At the PET-MAD-S 1.6 (machine-learned potential) level, wurtzite CdTe [P63mc] shows a cell volume per atom of 35.2 Å³/atom. Measurements on CdTe (F-43m) find a volume of 34.01 Å³/atom (diffraction).
According to MACE-MPA-0 (machine-learned potential), cubic Cs2SiCl6 [Fm-3m, #225] has a cell volume per atom of 31.6 Å³/atom.
At the r²SCAN level, wurtzite MgTe (pressure: 1 GPa) shows a cell volume per atom of 32.9 Å³/atom. In experiments on MgTe (P63mc) at ambient pressure, the volume is 32.42 Å³/atom (diffraction).
According to PBEsol, antiperovskite Mn4N [Pm-3m, #221] (pressure: 6 GPa) has a cell volume per atom of 9.8 Å³/atom. Measurements on Mn4N (Pm-3m) at ambient pressure find a volume of 11.57 Å³/atom (diffraction).
According to r²SCAN, tetragonal CuCd2GaTe4 [I-42m, #121] has a cell volume per atom of 31.1 Å³/atom.
At the HISS level, rhombohedral ordered Mg0.2Hg0.6Zn0.2Te [R3m, #160] shows a cell volume per atom of 33.2 Å³/atom.
According to r²SCAN, orthorhombic Cu2SnS3 [Imm2, #44] has a cell volume per atom of 20.0 Å³/atom. In the lab, Cu2SnS3 (Cc) shows a volume of 20.06 Å³/atom (293 K, diffraction).
At the PBEsol level, monoclinic ordered HgS0.25Se0.75 [Cm, #8] shows a cell volume per atom of 28.0 Å³/atom.
According to r²SCAN, RbKZnO2 [I4mm] has a cell volume per atom of 21.6 Å³/atom.
According to PET-OMAD-S (machine-learned potential), rhombohedral Pd3Al [R-3m, #166] has a cell volume per atom of 14.2 Å³/atom.
At the WC level, Sr4NiPtCu2P4 [Imm2] (+2% biaxial strain in the (001) plane) shows a cell volume per atom of 20.9 Å³/atom.
At the r²SCAN level, tetragonal ordered Ta0.5Nb2.5Co [I4/mmm, #139] shows a cell volume per atom of 16.1 Å³/atom.
According to PBEsol, Ni3In2Se2 shandite (pressure: 4 GPa) has a cell volume per atom of 15.9 Å³/atom.
According to PBEsol, orthorhombic Y4Se3O4 [Amm2, #38] has a cell volume per atom of 17.5 Å³/atom.
According to r2SCAN+SOC, tetragonal ScPt2Zn [I4/mmm, #139] (-0.75% [100] uniaxial strain) has a cell volume per atom of 15.6 Å³/atom.
According to r2SCAN+rVV10+SOC, cubic CaHfF6 has a cell volume per atom of 19.1 Å³/atom.
At the r2SCAN-L level, cubic Ti3Ru [Fm-3m, #225] (remark: doubtful: the cells may be in different spin or electronic states, so their differences needn't come from the stated change) shows a cell volume per atom of 15.5 Å³/atom.
At the r²SCAN level, cubic Ti3AuN [Pm-3m, #221] (+1% isotropic strain within the (001) plane) shows a cell volume per atom of 14.1 Å³/atom.
According to r2SCAN+rVV10, h-BN [P63/mmc, #194] (+2.4% isotropic strain within the (0001) plane) has a cell volume per atom of 9.2 Å³/atom. In the lab, unstrained BN (P63/mmc) shows a volume of 9.04 Å³/atom (diffraction).
At the LDA level, cubic Sc2IrAg [Fm-3m, #225] shows a cell volume per atom of 17.0 Å³/atom.
At the optB88-vdW level, tetragonal MgZnGeS4 [I-4, #82] (+2.4% [110] uniaxial strain) shows a cell volume per atom of 22.2 Å³/atom.
At the PBEsol level, rhombohedral ZrNbAlGa3 [R3m, #160] shows a cell volume per atom of 15.9 Å³/atom.
At the PBEsol level, tetragonal HfPd5Zn [P4/mmm, #123] shows a cell volume per atom of 15.7 Å³/atom.
According to PBEsol, TiAl3-type Pd3In (pressure: 7.5 GPa) has a cell volume per atom of 15.0 Å³/atom.